With DFT (r2SCAN), we obtain for Ba2Ti3O8 (P4bm) an E_form of -3.31 eV/atom.
Calculations on La3Cu3Sb4 (I-43d) with DFT (r2SCAN) yield an E_form of -0.95 eV/atom.
Calculations on Na3PO2S2 (Fmm2) with r²SCAN+rVV10 yield an E_form of -1.70 eV/atom.
Calculations on Y2NbRu3 (Cmmm) with DFT (r2SCAN) yield an E_form of -0.36 eV/atom.
Calculations on CsNa2Sb (Fm-3m) with DFT (PBE) yield an E_form of -0.37 eV/atom.
Calculations on Cs3PdClF4 (Imm2) with r²SCAN+rVV10 yield an E_form of -2.33 eV/atom.
Calculations on SrPtSbH (P3m1) with DFT (r2SCAN) yield an E_form of -0.82 eV/atom.
Calculations on SrAu2Ge2 (P4/nmm) with DFT (r2SCAN) yield an E_form of -0.51 eV/atom.
Calculations on VO (Pmmn) with r²SCANh yield an E_form of -2.53 eV/atom. In the lab, VO (NaCl type, Fm-3m) shows a formation enthalpy of -431 kJ/mol.
With DFT (r2SCAN), we obtain for mackinawite (FeS) (P4/nmm) an E_form of -0.55 eV/atom. When FeS (P-62c) is measured, the formation enthalpy is -101 kJ/mol, or -0.525 eV per atom (give or take 0.021, from the enthalpy of drop solution).
With r²SCAN+rVV10, we obtain for Ta4O5 (Cmmm) an E_form of -2.43 eV/atom.
With DFT (r2SCAN), we obtain for ZrPdAl (P-62m) an E_form of -0.80 eV/atom.
Calculations on PtSnS (Pmn21) with r²SCANh yield an E_form of -0.68 eV/atom.
With r²SCAN+rVV10, we obtain for Cs2AgPbBr2Cl4 (I4/mmm) an E_form of -1.51 eV/atom.
Calculations on Bi2Te (P-3m1) with r²SCAN+D4 yield an E_form of -0.15 eV/atom.
With DFT (PBEsol), we obtain for Zr2InC MAX phase an E_form of -0.78 eV/atom.